Simulation summary

Compound	Space group	measured	Functional	Remark	Mean atomic volume [Å^3/atom]
InNd3N	Pm-3m, No. 221	volume = 24.70 Å³/atom (diffraction)	GGA-PBEsol	-	23.3
ordered Al0.25In0.75P0.25As0.5Sb0.25	Amm2, No. 38	-	PET-OMat-S (machine-learned potential)	-	23.3
La4ZrSi2O12	R-3	-	MACE-MPA-0 (machine-learned potential)	-	12.0
AuAgK2O4	P-1, No. 2	-	GGA-PBEsol	-	15.5
gamma-LiFeO2	I41/amd	-	PET-OMat-S (machine-learned potential)	not the ground state	9.3
ordered BaZr0.5Hf0.5O3	P4/mmm, No. 123	-	GGA-PBEsol	-	14.4
ordered Mg0.5Zn0.5SnO3	R3, No. 146	-	SevenNet-0 (machine-learned potential)	-	11.8
ReMoW2S8	Pmm2, No. 25	-	GFN1-xTB (tight binding)	doubtful: it relaxed to a cell whose proportions differ from the given one's by over 8%	17.2
La2Pd3PtGa3Al3	P3m1	-	GGA-PBEsol	-	18.1
ordered Cs1.5Rb0.5O	R-3m, No. 166	-	SevenNet-l3i5+D3(BJ) (machine-learned potential)	-	33.8
GeBiSbTe4	R3m, No. 160	-	rev-vdW-DF2	-	31.8
TiSi3O8	Immm	-	rigid-ion Morse (force field)	-	8.9
L10 PtCo	P4/mmm, No. 123	volume = 13.34 Å³/atom (diffraction)	CHGNet 0.3.0 (machine-learned potential)	-	13.4
GeSb2Se4	R3m	-	rev-vdW-DF2	-	26.1
NiIrCoRuSi8	Pmm2, No. 25	-	GGA-PBEsol	-	13.8
Al2MgSi2	P-3m1, No. 164	-	GGA-PBEsol	-	18.8
rhombohedral SbI3	-	volume = 42.20 Å³/atom (diffraction)	PET-OMat-S+D3(BJ) (machine-learned potential)	-	40.4
GaAl4As5	I-4	-	GGA-PBEsol	-	22.9
NiSrO2	Cmcm, No. 63	volume = 14.34 Å³/atom (diffraction)	GGA-PBEsol	-	13.6
body-centered cubic Au	-	Au (Fm-3m): volume = 16.96 Å³/atom (diffraction)	EAM (force field)	-	17.3
ZnPd3	P63/mmc, No. 194	-	PET-MAD-S 1.6 (machine-learned potential)	-	14.5
orthorhombic WP2	-	volume = 14.64 Å³/atom (diffraction)	BLYP	-	15.9
ordered In0.5GaAl0.5S3	Cm, No. 8	-	PBE+D3(BJ)	-	20.4
KF	Fm-3m, No. 225	volume = 19.11 Å³/atom (diffraction)	GGA-PBEsol	-	18.7
PbGe5	P21, No. 4	-	GGA-PBEsol	-	22.6
Pb4Pt	Ccce, No. 68	Pb4Pt (P4/nbm): volume = 26.55 Å³/atom (diffraction)	EAM (force field)	doubtful: it relaxed to a cell whose proportions differ from the given one's by over 8%	29.2
TlF3	R-3c, No. 167	TlF3 (Pnma): volume = 12.25 Å³/atom (diffraction)	PW91	-	17.1
ordered Hf0.5Zr0.5TiNbN3	C2, No. 5	-	r²SCAN	-	10.7
1T-HfS2	P-3m1	-	rev-vdW-DF2	-	22.0
Si4SSe7	C2	-	PET-MAD-S 1.6 (machine-learned potential)	-	25.7
RbKTc2O8	I-4	-	revPBE	-	21.2
Nb4C4N	Cm, No. 8	-	GGA-PBE	-	12.0